Formula  Space group  System  Method  Remark  Result  observed
W₃MoSe₃Te₅  P3m1  Nb at the W position (NbW) (next to 6 Se), 1 out of 9  HSE06  -  theoretical widest gap in the density of states around E_F 0.563 eV; theoretical energy of the lowest unoccupied state relative to the highest occupied state 0.000 eV  -
tiemannite (HgSe)  -  P at the Hg position (PHg), 1 out of 16  HSE06  -  theoretical widest gap in the density of states around E_F 0.571 eV; theoretical energy of the lowest unoccupied state relative to the highest occupied state 0.000 eV  undoped HgSe (F-43m): band gap 0.0 eV (zero-gap material)
MgHgS2  I-42d  neutral S interstitial, 40-atom cell  HSE06  -  theoretical widest gap in the density of states around E_F 1.939 eV; theoretical energy of the lowest unoccupied state relative to the highest occupied state 1.939 eV  -
Rb₂Sb₂SSe₃  P1  I at the Se position (ISe) (site 1 of 3), 1 out of 12  r²SCAN  -  theoretical widest gap in the density of states around E_F 0.817 eV; theoretical energy of the lowest unoccupied state relative to the highest occupied state 0.817 eV  -
BaPbTi₂O₆  Amm2  neutral vacant O site (VO) (site 4 of 4), simulation box of 30 atoms  HSE06  -  theoretical widest gap in the density of states around E_F 2.272 eV; theoretical energy of the lowest unoccupied state relative to the highest occupied state 0.748 eV  -
ZrP2S6  P42/m  Pb substituting for P, 1 in 8  PBE0  doubtful  theoretical widest gap in the density of states around E_F 2.105 eV  -
NaAgF₆  R-3  -  HSE06  -  theoretical widest gap in the density of states around E_F 3.544 eV; theoretical energy of the lowest unoccupied state relative to the highest occupied state 3.544 eV  -
AgNCO  P2₁/m  W at the Ag position (WAg), 1 out of 8  rVV10  doubtful  theoretical widest gap in the density of states around E_F 0.793 eV  -
Ga₄Al₂P₃As₃  Pm  -  PBEsol+D3(BJ)  -  theoretical widest gap in the density of states around E_F 1.179 eV; theoretical energy of the lowest unoccupied state relative to the highest occupied state 1.179 eV  -
InGa₃PAs₃  Amm2  -  HSE06  -  theoretical widest gap in the density of states around E_F 0.846 eV; theoretical energy of the lowest unoccupied state relative to the highest occupied state 0.846 eV  -
Ga₈P₅As₃  P3m1  neutral P on the Ga site (PGa) (site 3 of 8), simulation box of 48 atoms  DD-PBE0  doubtful  theoretical widest gap in the density of states around E_F 0.573 eV  -
Cu2CdSnSeTe3  Cm  Pb substituting for Cu, 1 in 8  optB86b-vdW  -  theoretical widest gap in the density of states around E_F 0.213 eV; theoretical energy of the lowest unoccupied state relative to the highest occupied state 0.000 eV  -
wurtzite InP  P6₃mc  Mo at the In position (MoIn), 1 out of 18  DD-PBE0  doubtful  theoretical widest gap in the density of states around E_F 0.535 eV; theoretical energy of the lowest unoccupied state relative to the highest occupied state 0.535 eV  InP (wurtzite, P63mc): band gap 1.49 eV (nanostructure, 10 K, transient Rayleigh scattering)
LiTiIrSi  F-43m  Ca at the Li position (CaLi), 1 out of 16  PBEsol  -  theoretical widest gap in the density of states around E_F 0.954 eV; theoretical energy of the lowest unoccupied state relative to the highest occupied state 0.000 eV  -
Ba₂Ag₅BiS₆  C2/m  -  DD-RSH-CAM  -  theoretical widest gap in the density of states around E_F 2.457 eV; theoretical energy of the lowest unoccupied state relative to the highest occupied state 2.457 eV  -
Zn8SeTe7  P3m1  neutral Te vacancy (site 1 of 7), 48-atom cell  DD-RSH-CAM  -  theoretical widest gap in the density of states around E_F 1.906 eV; theoretical energy of the lowest unoccupied state relative to the highest occupied state 1.906 eV  -
pyrite-type PtN₂  -  Al at the Pt position (AlPt), 1 out of 16  r²SCAN+rVV10  -  theoretical widest gap in the density of states around E_F 1.566 eV; theoretical energy of the lowest unoccupied state relative to the highest occupied state 0.000 eV  -
SnGe₅Te₆  Pm  neutral vacant Ge site (VGe) (site 1 of 3), simulation box of 24 atoms  TASK  -  theoretical widest gap in the density of states around E_F 0.673 eV; theoretical energy of the lowest unoccupied state relative to the highest occupied state 0.000 eV  -
K₂WO₃S  P-1  -  WC  -  theoretical widest gap in the density of states around E_F 3.541 eV; theoretical energy of the lowest unoccupied state relative to the highest occupied state 3.541 eV  -
Li₂SrSiO₄  I-42m  neutral Si on the Li site (SiLi), simulation box of 32 atoms  HSE06  -  theoretical widest gap in the density of states around E_F 2.240 eV; theoretical energy of the lowest unoccupied state relative to the highest occupied state 2.240 eV; total spin magnetic moment of the cell 1 μ_B; largest on-site spin moment 0.251 μ_B  -
MgCdZn4O6  P3  neutral O vacancy (next to 1 Cd, 1 Mg and 2 Zn), 36-atom cell  HSE06  -  theoretical widest gap in the density of states around E_F 2.521 eV; theoretical energy of the lowest unoccupied state relative to the highest occupied state 2.521 eV  -
CaInCl3  Cmcm  -  BEEF-vdW  -  theoretical widest gap in the density of states around E_F 3.541 eV; theoretical energy of the lowest unoccupied state relative to the highest occupied state 3.541 eV  -
LiSbF6  R-3  Hg substituting for Li, 1 in 4  HSEsol  -  theoretical widest gap in the density of states around E_F 4.259 eV; theoretical energy of the lowest unoccupied state relative to the highest occupied state 0.983 eV; total spin magnetic moment of the cell 1 μ_B; largest on-site spin moment 0.392 μ_B  -
YSc₂N₃  Pmmn  Hf at the Sc position (HfSc) (site 1 of 2), 1 out of 8  HSE06  -  theoretical widest gap in the density of states around E_F 0.810 eV; theoretical energy of the lowest unoccupied state relative to the highest occupied state 0.000 eV  -